DFT results

According to optB88-vdW, tungsten dioxide (space group P6$_3$/mmc) has a volume of 11.6 Å³/atom. When WO2 (P21/c) is measured, the volume is 11.09 Å³/atom (diffraction).